Simulation summary

When Fe12As5 [R32] is calculated with r2SCAN meta-GGA, the net spin moment is 1.69 μB/atom.
We ran r2SCAN meta-GGA on AuSiP [R3m, #160] and found that its D<sub>calc</sub> is 6.98 g cm⁻³, its energy relative to competing phases is -115 meV atom⁻¹ and its E<sub>coh</sub> per atom is 4.06 eV/atom.
We ran r2SCAN+rVV10 on CoGa<sub>3</sub>(NO<sub>2</sub>)<sub>4</sub>(NO<sub>3</sub>)<sub>16</sub> [C2, #5] and found that its D<sub>calc</sub> is 2.48 g cm⁻³, its energy relative to competing phases is -4 meV atom⁻¹ and its E<sub>coh</sub> per atom is 3.81 eV/atom.
When NaLi<sub>2</sub>Sb [Fm-3m, #225] is calculated with G0W0@r2SCAN (with r2SCAN's spin-orbit coupling added), the computed smallest direct gap from G0W0 with spin-orbit coupling is 2.79 eV and the computed energy of the minimum direct gap above E<sub>g</sub> in G₀W₀ with SO coupling is 1.18 eV.
When Ho<sub>3</sub>FeB<sub>7</sub> [Cmcm, #63] is calculated with r2SCAN meta-GGA, the elongation of the equilibrium morphology is 1.01, the Wulff shape flatness is 1.083, the Wulff area ratio A<sub>hkl</sub>/A<sub>total</sub> for the dominant form is 38 %, the area-weighted mean surface energy from the Wulff construction is 2.14 J/m², the formation energy at a particle size of 5 nm is -0.461 eV/atom and the equilibrium crystal shape (ECS) sphericity Ψ is 0.94.
When NbFe3Ni12 [Im-3m] is calculated with r2SCAN meta-GGA, the volume per atom is 11.2 Å³ per atom.
We ran r2SCAN meta-GGA on Pt7Sn8WS8 [P1] and found that its largest local moment is 0.78 μB, its μ_0M_s is 0.00 T and its energy advantage of parallel spin alignment over the best alternative arrangement is -43.2 meV per magnetic atom.
When Cu3Au-type Pt<sub>3</sub>Sn is calculated with DFT-LDA, the formation energy is -0.39 eV/atom. In the lab, it shows a formation enthalpy of -0.52 eV per atom (give or take 0.022, at 298 K, by direct calorimetry).
We ran r2SCAN+rVV10 on a (130)-oriented surface of La<sub>4</sub>N<sub>3</sub>F [Cmmm, #65] and found that its specific surface energy is 1.12 J/m².
When calcite-type indium borate is calculated with HSE06 hybrid DFT, the computed band gap is 4.70 eV. Experimentally, it has a band gap of 5.3 eV (calcite type, powder).
We ran r2SCAN meta-GGA on Mn<sub>4</sub>C [Pm-3m, #221] and found that its largest local moment is 4.33 μB, its μ_0M_s is 1.00 T, its modulus of the electron spin polarization P(E<sub>F</sub>) is 22 % and its energy advantage of parallel spin alignment over the best alternative arrangement is -228 meV per magnetic atom.
When a (100)-oriented surface of ordered In<sub>0.2</sub>Al<sub>0.8</sub>Sb [I-4, #82] is calculated with r2SCAN meta-GGA, the specific surface energy is 0.71 J/m².